compound & space group & system & measured & theory & remark & result \\
\hline
PtS₂ (platinum sulfide) & - & 2D sheet, two layers, turned 180°, S over S & - & PBE & - & CBM depth below vacuum 4.67 eV \\
orthorhombic HfZrTiSnO₈ & C222 & 2 + 2 superlattice & - & PBEsol & - & theoretical density 5.859 g/cc; average nearest-neighbor distance 2.009 Å; cell length a 5.535 Å; cell parameter along the b axis 10.42 Å; cell length c 11.09 Å; mean Ti–neighbor distance (6 nearest neighbors) 1.977 Å \\
WS₂ (tungsten sulfide) & - & 2D sheet & - & HSE06 & - & CBM depth below vacuum 3.81 eV \\
MoS₂ (molybdenum sulfide) & - & 2D sheet, two layers, turned 180°, S over a hollow & - & vdW-DF-cx & - & CBM depth below vacuum 4.18 eV \\
Ge & - & - & volume 22.63 Å³/atom (298 K, diffraction) & Tersoff (force field) & - & volume per atom 22.6 A^3/atom \\
BP & - & 2D sheet, two layers, parallel, B over a hollow & - & HSE06 & doubtful & CBM depth below vacuum 4.14 eV \\
rhombohedral Cu₂TaNbO₆ (copper tantalum niobium oxide) & R3̄ & 1 + 1 superlattice & - & MACE-MPA-0 (machine-learned potential) & - & volume per atom 11.5 A^3/atom \\
orthorhombic TaWMo₂P₄ (tantalum tungsten molybdenum phosphide) & Pmm2 & - & - & PBE & - & formation energy from the elements -0.67 eV atom⁻¹ \\
trigonal In₄AlGaAs₄Sb₂ & P3m1 & 2 + 2 superlattice & - & PBE & doubtful: it includes the strain energy of another functional's geometry & formation energy from the elements -0.20 eV atom⁻¹ \\
cubic BaSrZnMoO₆ & F4̄3m & 1 + 1 superlattice & - & revPBE & doubtful: it includes the strain energy of another functional's geometry & formation energy from the elements -2.09 eV atom⁻¹ \\
HfZrSeSTe2 & Pm & 1 + 1 superlattice & - & PBEsol & doubtful: it includes the strain energy of another functional's geometry & formation energy from the elements -1.16 eV atom⁻¹ \\
SnSSe & - & sheet, two layers, parallel, S over Se & - & r²SCAN+D3(BJ) & doubtful & CBM depth below vacuum 5.05 eV \\
hexagonal NiSe & P63/mmc & - & NiSe (phase not stated): formation enthalpy -14.1 kcal/mol, or -0.306 eV/atom (298 K) & r²SCAN+rVV10 & doubtful: it includes the strain energy of another functional's geometry & formation energy from the elements -0.28 eV atom⁻¹ \\
Bi2Te3 & - & sheet, two layers, turned 180°, Te over Te & - & HSE06 & - & calculated smallest valence-to-conduction band gap at the same k-point 1.359 eV \\
TaWS4 & P-6m2 & - & - & rev-vdW-DF2 & - & DOS within ~0.4 eV of EF 0.332 states/eV per atom \\
Sb2SeTe2 & - & sheet, two layers, turned 180°, Te over Se & - & PBE+D3 & doubtful & ionization potential 5.31 eV \\
chalcopyrite AgAlSe₂ & - & - & band gap 2.55 eV (chalcopyrite) & HSE06@PBE & - & calculated VBM–CBM gap 2.19 eV \\
trigonal CsKSn₂P₂ (cesium potassium tin phosphide) & P3m1 & 1 + 1 superlattice & - & PBEsol & - & volume per atom 30.6 A^3/atom \\
tetragonal CeLaTa₂S₂ (cerium lanthanum tantalum sulfide) & P4mm & - & - & LDA & - & DOS within ~0.4 eV of EF 1.433 states/eV per atom \\
trigonal WMoSe₂S₂ & P3m1 & 4 + 4 superlattice & - & PBE+D3(BJ) & - & formation energy from the elements -0.78 eV atom⁻¹ \\
tetragonal Pr₂TaSbTe₂ & P4̄m2 & 1 + 1 superlattice & - & PBEsol & - & theoretical density 8.732 g/cc; average nearest-neighbor distance 3.039 Å; cell length a 4.178 Å; cell length c 9.149 Å; mean Sb–neighbor distance (8 nearest neighbors) 3.099 Å; mean Ta–neighbor distance (8 nearest neighbors) 3.099 Å \\
trigonal EuCd₂SbAs & P3̄m1 & 2 + 2 superlattice & - & PBE & - & formation energy from the elements -0.56 eV atom⁻¹ \\
Cs2CdPbBr6 & P4/mmm & 1 + 1 superlattice & - & PET-OMAD-S (machine-learned potential) & - & bulk elastic modulus 23 GPa \\
tetragonal Pb₂HfZrO₆ (lead hafnium zirconium oxide) & P4mm & 2 + 2 superlattice & - & WC & - & electron effective mass m* 0.32 m0 \\